Computed values

crystal  symmetry  functional  bulk modulus [GPa]  experiment
SmPd2Ga  Pnma  DFT-r2SCAN  114  -
Ti4InC2Te  P-6m2  DFT-r2SCAN  139  -
VW4Si3  I4/mcm  DFT-r2SCAN  277  -
La3Co  Pnma  DFT-r2SCAN  31  -
TiNbVSn  F-43m  DFT-r2SCAN  135  -
SrCa2Al4  Immm  DFT-r2SCAN  36  -
Zr2VAuN  P4/mmm  DFT-r2SCAN  175  -
Sc10Ga3Sb3  P-62m  DFT-r2SCAN  80  -
Ba4As2P  I-42d  r2SCAN+rVV10  36  -
Ca2Zn3Al  P6_3/mmc  DFT-r2SCAN  56  -
Sc4MgRhIr2  R-3m  DFT-r2SCAN  132  -
La2B4O9  P-1  DFT-r2SCAN  142  -
Cu6NiGeS8  F-43m  DFT-r2SCAN  86  -
BaPdGa6  P4/mmm  DFT-r2SCAN  68  -
W8Ru  I4/mmm  DFT-r2SCAN  317  -
Ba2RhIrN2  Pmmm  DFT-r2SCAN  106  -
Y3Fe8Al  R3m  DFT-r2SCAN  96  -
PdSe2  P2_1/c  r2SCAN+rVV10  42  -
Ti8Cu3Zn  P4/mmm  DFT-r2SCAN  131  -
Cu2NiSi  I-4m2  DFT-r2SCAN  192  -
ordered Sr0.5Ca0.5CuAs  P-3m1  DFT-r2SCAN  67  -
C10H8Br2HgN2S2  C2/c  r2SCAN+rVV10  11  -
Ba2InTaO6  Fm-3m  DFT-r2SCAN  160  -
Al12Si  Im-3  DFT-r2SCAN  80  -
NbCuGe  P4/nmm  DFT-r2SCAN  179  -
Ba2BiInSe5  Cmc2_1  r2SCAN+rVV10  41  -
C2H2N6  P2_1/c  r2SCAN+rVV10  27  -
HoFe2Si2  I4/mmm  DFT-r2SCAN  134  -
NbS2  R-3m  r2SCAN+rVV10  47  NbS2 (3-layer polytype, R3m): bulk modulus = 57 GPa (powder X-ray diffraction in a diamond anvil cell to 14 GPa)
K4Al3Si3O12Cl  P-43n  DFT-r2SCAN  80  -
Ni3GaTe2  P6_3/mmc  r2SCAN+rVV10  57  -
Er3Pt4  R-3  DFT-r2SCAN  131  -